Simulation summary

formula; space group; case; theory; result; experimental value
Nb; Im-3m; at 10 GPa; r2SCAN; "near-Fermi-level density of states (DOS, window half-width ≈ 0.2 eV) 1.358 states/eV per atom; Fermi velocity averaged over the Fermi surface 6.217 10⁵ m/s; Drude plasma energy ħω_p averaged over directions 9.793 eV; mean ρ_0 × λ over crystal directions 3.794 10⁻¹⁶ Ω m²"; Nb (Im-3m) at ambient pressure: plasma energy = 7.91 eV (from infrared Drude fit, optical), product of resistivity and mean free path = 3.72 10⁻¹⁶ Ω m² (the material constant of Mayadas et al.)
Ga; Cmce; +1.8% shear strain between [010] and [001]; PBE; "near-Fermi-level density of states (DOS, window half-width ≈ 0.2 eV) 0.225 states/eV per atom; Fermi velocity averaged over the Fermi surface 7.445 10⁵ m/s; strain-induced change in total energy 0.686 meV per atom; σ_shear 0.593 GPa"; -
tantalum vanadium carbide (TaVC₂); P3m1; cell parameters taken from TaSiC₂; r2SCAN; "near-Fermi-level density of states (DOS, window half-width ≈ 0.2 eV) 0.722 states/eV per atom; Fermi velocity averaged over the Fermi surface 3.471 10⁵ m/s; Drude plasma energy ħω_p averaged over directions 4.932 eV; intraband plasma frequency ω_p (E ∥ ab) 3.824 eV; ħω_p,c 6.613 eV; mean ρ_0 × λ over crystal directions 8.654 10⁻¹⁶ Ω m²"; -
TiCd intermetallic; P4/nmm; -; PBE; near-Fermi-level density of states (DOS, window half-width ≈ 0.2 eV) 0.611 states/eV per atom; -
LaCu2; P6/mmm; at 10 GPa; optB88-vdW; "near-Fermi-level density of states (DOS, window half-width ≈ 0.2 eV) 0.601 states/eV per atom; Fermi velocity averaged over the Fermi surface 5.365 10⁵ m/s"; -
Ti₂CN; R3m; -; BLYP; "near-Fermi-level density of states (DOS, window half-width ≈ 0.2 eV) 0.473 states/eV per atom; Fermi velocity averaged over the Fermi surface 3.541 10⁵ m/s"; -
L12 TaRh₃; Pm3̄m; -; vdW-DF2; "near-Fermi-level density of states (DOS, window half-width ≈ 0.2 eV) 0.541 states/eV per atom; Fermi velocity averaged over the Fermi surface 5.350 10⁵ m/s"; -
W3Cu; Pm-3m; -; PBEsol; "near-Fermi-level density of states (DOS, window half-width ≈ 0.2 eV) 0.533 states/eV per atom; Fermi velocity averaged over the Fermi surface 6.306 10⁵ m/s; Drude plasma energy ħω_p averaged over directions 6.572 eV; mean ρ_0 × λ over crystal directions 8.116 10⁻¹⁶ Ω m²"; -
NbRuAl₂ intermetallic; I4̄m2; -; WC; "near-Fermi-level density of states (DOS, window half-width ≈ 0.2 eV) 0.535 states/eV per atom; Fermi velocity averaged over the Fermi surface 3.710 10⁵ m/s"; -
RuAl6; R-3; -; LDA+SOC; near-Fermi-level density of states (DOS, window half-width ≈ 0.2 eV) 0.269 states/eV per atom; -
AuIn₂ intermetallic; Fm3̄m; (111) in-plane biaxial strain of +1%; r2SCAN; "near-Fermi-level density of states (DOS, window half-width ≈ 0.2 eV) 0.335 states/eV per atom; Fermi velocity averaged over the Fermi surface 11.87 10⁵ m/s; average in-plane stress (tensile positive) 0.873 GPa"; -
Pt₂Al₃ intermetallic; P3̄m1; -; r2SCAN; "near-Fermi-level density of states (DOS, window half-width ≈ 0.2 eV) 0.164 states/eV per atom; Drude plasma energy ħω_p averaged over directions 5.571 eV; intraband plasma frequency ω_p (E ∥ ab) 6.093 eV; ħω_p,c 4.343 eV; mean ρ_0 × λ over crystal directions 17.03 10⁻¹⁶ Ω m²; product of resistivity and electron mean free path in the ab plane 14.22 10⁻¹⁶ Ω m²"; -
fcc Ca; Fm-3m; +1% biaxial strain in the (111) plane; AM05; "near-Fermi-level density of states (DOS, window half-width ≈ 0.2 eV) 1.299 states/eV per atom; Fermi velocity averaged over the Fermi surface 3.742 10⁵ m/s; ħω_p,c 4.028 eV; mean ρ_0 × λ over crystal directions 12.74 10⁻¹⁶ Ω m²; product of resistivity and electron mean free path in the ab plane 13.12 10⁻¹⁶ Ω m²; product of resistivity and electron mean free path along the c direction 12.04 10⁻¹⁶ Ω m²"; -
rock-salt ScSe; Fm3̄m; -; PBEsol; "near-Fermi-level density of states (DOS, window half-width ≈ 0.2 eV) 0.589 states/eV per atom; Fermi velocity averaged over the Fermi surface 6.701 10⁵ m/s; Drude plasma energy ħω_p averaged over directions 6.116 eV; mean ρ_0 × λ over crystal directions 9.313 10⁻¹⁶ Ω m²"; -
titanium molybdenum nitride (TiMoN); I4̄m2; -; r2SCAN; "near-Fermi-level density of states (DOS, window half-width ≈ 0.2 eV) 0.493 states/eV per atom; Drude plasma energy ħω_p averaged over directions 3.002 eV; intraband plasma frequency ω_p (E ∥ ab) 3.043 eV; ħω_p,c 2.920 eV; mean ρ_0 × λ over crystal directions 18.37 10⁻¹⁶ Ω m²; product of resistivity and electron mean free path in the ab plane 18.94 10⁻¹⁶ Ω m²"; -
A15 V₃Ge; -; -; PBE+SOC; near-Fermi-level density of states (DOS, window half-width ≈ 0.2 eV) 1.488 states/eV per atom; -
β1-Cu3Al; Fm-3m; -; r2SCAN; "near-Fermi-level density of states (DOS, window half-width ≈ 0.2 eV) 0.258 states/eV per atom; Fermi velocity averaged over the Fermi surface 12.13 10⁵ m/s"; -
LaNi2P2; I4/mmm; -; PBE; near-Fermi-level density of states (DOS, window half-width ≈ 0.2 eV) 0.367 states/eV per atom; -
TaRuRhTi intermetallic; P4mm; -; rev-vdW-DF2; "near-Fermi-level density of states (DOS, window half-width ≈ 0.2 eV) 0.822 states/eV per atom; Fermi velocity averaged over the Fermi surface 3.660 10⁵ m/s"; -
Mo₂AsSb; P6̄m2; -; PBE; "near-Fermi-level density of states (DOS, window half-width ≈ 0.2 eV) 0.559 states/eV per atom; Fermi velocity averaged over the Fermi surface 4.729 10⁵ m/s"; -
VAlN2; P-4m2; -; r2SCAN; "near-Fermi-level density of states (DOS, window half-width ≈ 0.2 eV) 0.270 states/eV per atom; Fermi velocity averaged over the Fermi surface 1.744 10⁵ m/s; spin polarisation near the Fermi level 98.89 %; largest local spin magnetic moment μ_spin 1.784 μB"; -
calcium gallium nitride (CaGaN); P4/nmm; -; BLYP; near-Fermi-level density of states (DOS, window half-width ≈ 0.2 eV) 0.148 states/eV per atom; -
Ta3Ru2Al; P4/mmm; -; vdW-DF-C09; near-Fermi-level density of states (DOS, window half-width ≈ 0.2 eV) 0.689 states/eV per atom; -
Mo; Im3̄m; shear strain of +0.75% between the [110] and [001] directions; r2SCAN; "near-Fermi-level density of states (DOS, window half-width ≈ 0.2 eV) 0.568 states/eV per atom; Fermi velocity averaged over the Fermi surface 8.327 10⁵ m/s; Drude plasma energy ħω_p averaged over directions 8.705 eV; mean ρ_0 × λ over crystal directions 6.184 10⁻¹⁶ Ω m²; strain-induced change in total energy 0.291 meV per atom; σ_shear 0.837 GPa"; "Mo (Im-3m): product of resistivity and mean free path = 7.7 10⁻¹⁶ Ω m² (film, 295 K, by Fuchs' model, Fuchs-Sondheimer fit of resistivity against thickness); unstrained Mo (Im-3m): plasma energy = 7.2 eV (295 K, Drude fit)"